Calculated properties

Ga2GeSiO7 [Cm], on the lattice of In2GeSiO7 by PBE+D3(BJ) -> calculated lowest direct bandgap 1.242 eV
cubic perovskite KZnF3, -0.75% uniaxial strain along [001] by DFT (PBE) (remark: doubtful) -> directional harmonic mean hole mass ⟨1/mh*⟩⁻¹ 1.169 m_0
omega-Zr [P6/mmm] by PET-OMat-S (machine-learned potential) -> cell volume per atom 23.2 Å³ per atom [lab value: Zr (Im-3m): volume = 23.72 Å³/atom (diffraction)]
GeSi2O6 [C222], +1% uniaxial strain along [001] by DFT (PBE) (remark: doubtful) -> directional harmonic mean hole mass ⟨1/mh*⟩⁻¹ 2.876 m_0
ordered Zr0.5Hf0.5O2 [P-4m2], at 3 GPa by DFT (PBE) -> volume strain εV -1.706 %
rutile-type SiO2 by DFT (PBEsol) -> calculated lowest direct bandgap 4.989 eV [lab value: optical gap = 8.75 eV (single crystal, 290 K, optical absorption threshold)]
LiCrC2O6 [R32] by DFT (PBE) (remark: doubtful) -> directional harmonic mean hole mass ⟨1/mh*⟩⁻¹ 5.023 m_0, maximum atom-resolved spin moment 2.856 Bohr magnetons
In2Ga3AlP6 [Cm], at 6 GPa by r²SCAN+D3(BJ) (remark: doubtful: the average over energy may be far from the value at the Fermi level itself, and can even change the other way) -> DOS within ~0.4 eV of EF 0.240 states/eV per atom